Compound  Space group  Case  Theory  Remark  Result  measured
Zr5Ir3  P63/mcm  -  r²SCAN  -  rigidity modulus 51 GPa; modulus of elasticity in tension 138 GPa  -
orthorhombic AgBiSBr2  Cmcm, orthorhombic  -  r2SCAN+rVV10  -  net spin moment 0.00 μB/atom  -
full-Heusler Ni2ZrIn  -  -  r²SCAN  -  ΔHf -0.43 eV atom⁻¹  -
monoclinic Nd5Co2O12  C2/m, monoclinic  -  HSE  4f levels left out  calculated smallest direct gap 1.95 eV  -
Ga4Ge3O12  P-1  -  r2SCAN+rVV10  -  atomic volume 9.5 Å^3/atom  -
L10 FeNi  -  -  r2SCAN with spin-orbit coupling in second variation  -  μ_orb of the most magnetic atom (r2SCAN) 0.041 μB  -
Ba3Ta4O12  Im-3m  (310) surface  r²SCAN  -  specific surface energy 1.29 J/m²  -
(111)-oriented tetragonal Cu3AsTe4 surface  I-42m, tetragonal  -  r2SCAN+rVV10  -  specific surface energy 0.47 J/m²  -
orthorhombic Co3Ga2B2  Cmmm, orthorhombic  -  r²SCAN  -  maximum local moment m_max 0.92 μB; Js 0.40 T; absolute value of the spin polarization at EF 8 %; energy of the lowest non-ferromagnetic order relative to the ferromagnetic state 15 meV per magnetic atom  -
monoclinic BaW2TeO9  P2_1, monoclinic  -  r²SCAN  -  atomic volume 14.1 Å^3/atom  volume = 13.97 Å³/atom (293 K, diffraction)
orthorhombic MgIn2O4  Imma, orthorhombic  -  G0W0@r2SCAN  -  calculated Eg,dir − Eg (G0W0, no excitonic effects) 0.00 eV  -
trigonal Mg3PtAg2  P-3m1, trigonal  compare: mixture  LDA against the same mixture relaxed again  -  energy above the competing phase assemblage in the local-density approximation 4 meV atom⁻¹  -
hexagonal Sc2PbS  P6_3/mmc, hexagonal  -  rev-vdW-DF2  -  atomic volume 21.0 Å^3/atom  -
antiperovskite Mn3NiN  -  -  r2SCAN+DMFT at 600 K with a fixed double counting  -  share of the density of states projected onto magnetic ions at the poorer gap edge in dynamical mean-field theory (0 if there is no gap or a wide band sets it) 0.00 %  -
(001)-oriented orthorhombic Ba3PdIn2 surface  Pnma, orthorhombic  -  r²SCAN  -  specific surface energy 0.45 J/m²  -
tetragonal Ni6AlSn  P4/mmm, tetragonal  -  r²SCAN  -  rigidity modulus 92 GPa; modulus of elasticity in tension 238 GPa  -
cubic V2MoRe  Fm-3m, cubic  -  r²SCAN  -  calculated bandgap 0.00 eV  -
KBaP3O9  P-1  -  r2SCAN+rVV10  -  net spin moment 0.00 μB/atom  -
fcc NiH  -  element: H  r2SCAN, harmonic  -  1D u_rms(H) at 298 K (r2SCAN) 0.167 angstrom  -
monoclinic RbSbS3  P2_1, monoclinic  -  HSE  -  calculated bandgap 2.49 eV  -
tetragonal Nb2Pd3  I4/mmm, tetragonal  -  r²SCAN  -  crystal density 10.56 g/cm^3; decomposition energy ΔEd (compound minus competing phases) 76 meV atom⁻¹; crystal binding energy relative to isolated atoms 5.35 eV atom⁻¹; DOS at EF 0.62 per eV per atom  -
MnFeB  C2/m  (011) surface  r²SCAN  -  work function Φ 4.77 eV  -
CsSmMnSe3  Cmcm  -  r2SCAN+rVV10  -  ΔHf -1.69 eV atom⁻¹  -
(110)-oriented tetragonal YTh2Si2 surface  P4/mbm, tetragonal  -  r²SCAN  -  work function Φ 2.98 eV  -